DFT (PBEsol) run on BaSnS3 (space group P3m1) finished: atomic volume = 27.3 Å^3/atom
vdW-DF-C09 run on Cd5S4Se (space group R3m), at 2 GPa finished: atomic volume = 24.9 Å^3/atom
revPBE+D3(BJ) run on CsPbI2Br (space group Pmmm), Pmmm prior to relaxation finished: atomic volume = 45.5 Å^3/atom; vs expt.: CsPbI2Br (P21/m): volume = 48.16 Å³/atom (295 K, diffraction)
CHGNet 0.3.0 (machine-learned potential) run on HfZr5N6 (space group C2/m) finished: atomic volume = 12.2 Å^3/atom
DFT-LDA run on chromium(III) nitride (space group I4/mmm) finished: atomic volume = 8.1 Å^3/atom; vs expt.: CrN (Fm-3m): volume = 8.92 Å³/atom (diffraction)
DFT (PBEsol) run on trirutile-type lithium hexafluoromolybdate(IV) finished: atomic volume = 11.1 Å^3/atom; vs expt.: volume = 11.21 Å³/atom (diffraction)
RPBE run on V4CN3 (space group Pm-3m), at 7.5 GPa finished: atomic volume = 8.8 Å^3/atom
r2SCAN+rVV10 run on hexagonal boron nitride finished: atomic volume = 8.9 Å^3/atom; vs expt.: volume = 9.04 Å³/atom (diffraction)
DFT (PBEsol) run on hexagonal lanthanum trichloride finished: atomic volume = 25.7 Å^3/atom
DFT (PBE) run on Na3FeAl9Si5 (space group P-62m) finished: atomic volume = 17.6 Å^3/atom
DFT (PBE) run on TiCoSi (space group P-62m), -2.4% (11-20) biaxial strain finished: atomic volume = 12.6 Å^3/atom
DFT (PBEsol) run on Cr2MnSb3 (space group P-3m1), +0.5% (0001) biaxial strain finished: atomic volume = 19.2 Å^3/atom
DFT (PBEsol) run on In2Al5P2Sb5 (space group Cm) finished: atomic volume = 27.7 Å^3/atom
DFT (PBE) run on Ag2Cu7Sn2Bi (space group P3m1) finished: atomic volume = 16.4 Å^3/atom
DFT (PBEsol) run on NaCl-type caesium iodide, +1.5% (001) biaxial strain finished: atomic volume = 57.3 Å^3/atom; vs expt.: unstrained CsI (Pm-3m): volume = 47.62 Å³/atom (diffraction)
DFT (PBEsol) run on Fe2OS (space group C2/m) finished: atomic volume = 11.4 Å^3/atom
PET-OMAD-S (machine-learned potential) run on HgZn3Se4 (space group P3m1) finished: atomic volume = 23.9 Å^3/atom
Stillinger-Weber (force field) run on zinc(II) sulfide (space group P63mc), +4.5% (0001) biaxial strain finished: atomic volume = 20.6 Å^3/atom; vs expt.: unstrained ZnS (16-layer polytype, P63mc): volume = 19.78 Å³/atom (diffraction)
DFT (r2SCAN) run on InGa3As2Sb2 (space group P3m1), +2.4% biaxial strain in the (0001) plane finished: atomic volume = 28.4 Å^3/atom
SCAN run on SiPt (space group I-4m2) finished: atomic volume = 15.1 Å^3/atom; vs expt.: SiPt (Pnma): volume = 14.79 Å³/atom (diffraction)
DFT (PBEsol) run on CoNiCu (space group Cm), under uniaxial strain of -3% in the [010] direction finished: atomic volume = 10.6 Å^3/atom
SevenNet-0 (machine-learned potential) run on Ba2BiSbO6 (space group Fm-3m), under uniaxial strain of -2% in the [111] direction finished: atomic volume = 16.2 Å^3/atom; vs expt.: unstrained Ba2BiSbO6 (Fm-3m): volume = 15.79 Å³/atom (diffraction)
DFT (PBEsol) run on vacancy-ordered double perovskite caesium hexachloroplatinate finished: atomic volume = 29.3 Å^3/atom; vs expt.: volume = 29.41 Å³/atom (diffraction)
DFT (PBE) run on ordered In0.25Ga0.25Al0.5Sb (space group P1), Cm-ordered, unlike-pair fraction 46% finished: atomic volume = 31.6 Å^3/atom